RPBE run on Ba2TiSnO6 in Fm-3m finished: formation energy = -2.5 eV/atom
r2SCAN meta-GGA run on tungsten disulfide, two-dimensional crystal, +1% uniaxial strain along a shortest lattice vector finished: energy relative to the unstrained cell = 1.230 meV/atom, uniaxial stress, positive in tension = 1.422 N/m
r2SCAN meta-GGA run on MnZnC2O6 in R-3 finished: density = 4.071 g/cm³, mean distance to the nearest neighbour = 1.462 Å, lattice constant a = 4.717 Å, lattice constant c = 15.26 Å, mean distance from the Mn site to its 6 nearest neighbours = 2.186 Å
PET-MAD-S 1.6 (machine-learned potential) run on K2NiF4-type MgK2F4 finished: volume = 15 Å³/atom
PET-OMAD-S (machine-learned potential) run on AlIn5P3As3 in P3m1 finished: formation energy = -0.2 eV/atom
r2SCAN meta-GGA run on SiGe in P63/mmc finished: density of states within about 0.2 eV of the Fermi level = 0.335 states/eV per atom, mean Fermi velocity = 11.82 10⁵ m/s
BLYP run on Co3Mn3S8 in R-3m, +2.4% biaxial strain in the (0001) plane, other dimensions held finished: density of states within about 0.4 eV of the Fermi level = 0.609 states/eV per atom, spin polarisation near the Fermi level = 24.81 %, largest spin moment on one atom = 3.002 μB
PET-OMat-S (machine-learned potential) run on cubic lanthanum aluminate finished: volume = 11 Å³/atom; vs experimental value: volume 11.11 Å³/atom (diffraction)
DFT (PBEsol) run on rhombohedral barium titanate, at 15 GPa finished: mean electronic relative permittivity = 6.629, long-wavelength refractive index (mean over directions) = 2.575, birefringence (extraordinary less ordinary index) = -0.008; vs experimental value: BaTiO3 (P4mm) at ambient pressure: electronic permittivity 5.76 (approximate, square of visible refractive index 2.4), size of the birefringence 0.056 (single crystal, at 546 nm, 298 K); BaTiO3 (perovskite, P4mm) at ambient pressure: refractive index 2.4
rigid-ion Morse (force field) run on SnGeO4 in I41md, +3% biaxial strain in the (001) plane finished: energy relative to the unstrained cell = 24.17 meV/atom, mean in-plane stress, positive in tension = 11.25 GPa
HSE06@PBE run on CdMgGa4O8 in F-43m, -1% biaxial strain in the (001) plane finished: calculated band gap = 3.9 eV
rev-vdW-DF2 run on MoWTe4 in P-6m2, -2.4% biaxial strain in the (0001) plane finished: strain normal to the (0001) plane = 1.243 %
revTPSS run on AgCs2AsBr6 in P4/mmm finished: calculated band gap = 0.0 eV
DFT (PBE) run on GaAlO3 in R3c, -0.5% biaxial strain in the (0001) plane finished: calculated smallest direct gap = 4.419 eV; vs experimental value: GaAlO3 (alloy, R-3c): band gap 6.45 eV (film, XPS energy-loss onset)
PET-OMAD-S (machine-learned potential) run on MoNbTa2C2 in P3m1 finished: volume = 13 Å³/atom
DFT (PBEsol) run on Th2N2BrCl in P21/m, +1.5% biaxial strain in the (001) plane finished: energy relative to the unstrained cell = 3.985 meV/atom, mean in-plane stress, positive in tension = 2.069 GPa